r2SCAN+rVV10 predicts that B substituting for Ge in Si4GeC3 (P-43m) (1 in 4) (remark: doubtful) has a density of states N(E) averaged over approximately E$_F$ ± 0.4 eV of 0.156 states/eV per atom.
DFT-HSE06 predicts that neutral Al on the P site (site 3 of 3) in Ga$_4$Al$_2$P$_3$As$_3$ (#156) (calculated in a cell of 36 atoms) (remark: doubtful: the moment doesn't fit the electron count, so bands are partly filled on this k-mesh) has a calculated max. energy gap near E$_F$ of 0.870 eV, a calculated E$_{gap}$ (HOMO-LUMO) of 0.000 eV, a total magnetic moment per cell of 1 μB and a maximum site-projected spin moment of 0.084 μB.
HSE06@PBE gives the (001) face of InNbO$_4$ (indium niobate) (#13) (film 10.4 angstroms in thickness) an EA of 3.69 eV.
DFT-PBEsol gives Pt$_2$GeSi (#31) a lattice constant a of 3.622 Å, a b lattice parameter of 5.702 Å, a c-axis length of 5.996 Å, a calculated density of 13.17 g/cm3, a nearest-neighbor distance averaged over all atoms of 2.457 Å and a shortest interatomic contact of 2.418 Å.
DFT-r2SCAN predicts that the (11$\bar{2}$0) face of CuPt-ordered Ga$_2$AsSb (#160) (film 4.2 angstroms in thickness) (remark: doubtful: it includes the strain energy of another functional's geometry) has a surface energy per unit area of 0.46 J m-2.
vdW-DF gives GaB2As3 (P3m1) a density of states N(E) averaged over approximately E$_F$ ± 0.4 eV of 0.058 states/eV per atom.
SevenNet-0 (machine-learned potential) gives Si$_3$GeO$_8$ (#71) an average volume per atom of 8.4 Å³ per atom.
optB86b-vdW gives an ultrathin sheet of Bi$_2$OS$_2$ (#129) (2-layer slab) an EA of 4.55 eV.
rSCAN predicts that WSSe (#160) has a calculated min. direct gap of 1.911 eV. As measured, WSSe (alloy, P63/mmc) has an optical gap of 1.77 eV (1 layer, micro-photoluminescence peak).
PET-MAD-S 1.6+D3(BJ) (machine-learned potential) gives the (100) surface of Sr4MgZnN4 (Cmmm) (5.4 Å film) a surface energy per unit area of 0.66 J m-2.
PBE+D3 predicts that the (100) face of SnMgO$_2$ (#129) (film 4.7 angstroms in thickness) has a work function φ of 4.46 eV.
WC gives the (010) face of Fe$_3$Pd (#65) (film 6.3 angstroms in thickness) (remark: doubtful: it includes the strain energy of another functional's geometry) a surface energy per unit area of 2.33 J m-2.
optB86b-vdW gives a (001) film of CuZr2 (about 11 Å thick, with Hf for the outermost Zr) a work function φ of 4.21 eV.
DFT-PBEsol predicts that α-cristobalite silica has a lattice constant a of 5.026 Å, a c-axis length of 7.004 Å, a calculated density of 2.255 g/cm3, a nearest-neighbor distance averaged over all atoms of 1.620 Å and a shortest interatomic contact of 1.620 Å. Experimentally, SiO2 (P41212) has a = 4.97, c = 6.92 Å (α cristobalite) and a density of 2.26 g/cm³ (cristobalite, X-ray density, phase in fly ash sintered at 1200 C, X-ray diffraction).
DFT-PBEsol gives Sc substituting for V in rock-salt VC (Fm-3m) (1 in 16) a density of states N(E) averaged over approximately E$_F$ ± 0.4 eV of 0.534 states/eV per atom.
DFT-PBEsol predicts that the (100) face of YTaO$_4$ (yttrium tantalate) (#4) (film 10.2 angstroms in thickness) has a surface energy per unit area of 1.21 J m-2.
DFT-PBE gives the (0001) surface of geikielite (MgTiO3) (R-3) (13.9 Å film) an EA of 2.28 eV.
DFT-PBEsol predicts that the (10-10) surface of δ-AuSn (P63/mmc) (7.5 Å film) has a surface energy per unit area of 0.72 J m-2.
PBE+D3(BJ) gives NbWSe3Te (P3m1) a lattice constant a of 3.390 Å and a c-axis length of 13.00 Å.
PET-OMAD-S (machine-learned potential) gives a neutral C vacancy (site 3 of 3) in ZrTa5C6 (P-3m1) (36-atom cell, from the pure elements) a formation energy E$_f$ of 0.41 eV.
MACE-MPA-0 (machine-learned potential) gives the (010) surface of Ga3AlAs4 (Cm) (5.9 Å film) a surface energy per unit area of 0.53 J m-2.
DFT-PBE gives Ba3CaRu2O9 (P-3m1) (remark: doubtful) a density of states N(E) averaged over approximately E$_F$ ± 0.4 eV of 0.559 states/eV per atom.
DFT-r2SCAN predicts that the (11$\bar{2}$0) face of KInS$_2$ (#166) (film 7.9 angstroms in thickness) has a nearest-neighbor distance averaged over all atoms of 2.679 Å, a geometric slab thickness excluding atomic radii of 7.201 Å and a shortest interatomic contact of 2.488 Å.
DFT-r2SCAN gives a neutral Ni-site vacancy in RuNiAl$_2$ (#123) (calculated in a cell of 32 atoms) a density of states N(E) averaged over approximately E$_F$ ± 0.4 eV of 0.338 states/eV per atom.
DFT-PBE gives B2 CoTi (Pm-3m) (remark: doubtful) a net magnetic moment μ of 0.44 μ_B/atom.
r2SCAN+rVV10 gives MoTe$_4$Br (#2) (remark: doubtful) a hole effective mass (harmonic mean over directions) of 0.842 m_e.
DFT-PBE gives Al$_3$Ge (#194) a lattice constant a of 5.757 Å, a c-axis length of 4.819 Å, a calculated density of 3.687 g/cm3, a nearest-neighbor distance averaged over all atoms of 2.870 Å and a mean nearest-neighbour (NN) distance of germanium for a coordination number of 12 of 2.905 Å.
DFT (LDA) predicts that the (110) face of rock salt tin selenide (#225) (film 8.4 angstroms in thickness) (remark: doubtful: it includes the strain energy of another functional's geometry) has a surface energy per unit area of 0.39 J m-2.
DFT-PBE gives WHfO$_4$ (#47) a density of states N(E) averaged over approximately E$_F$ ± 0.4 eV of 0.517 states/eV per atom.
PBE+D3(BJ) gives an ultrathin sheet of Bi$_2$Sb$_2$S$_3$Te$_3$ (#8) (1L) an EA of 4.67 eV.
PET-OMAD-S (machine-learned potential) gives the (010) surface of NbWO4 (Cmmm) (7.1 Å film) a surface energy per unit area of 1.09 J m-2.
DFT-PBEsol predicts that a neutral O-site vacancy (4-fold site) in ScBiO$_2$S (#187) (relative to the pure elements, supercell of 30 atoms) has a formation energy E$_f$ of 3.43 eV.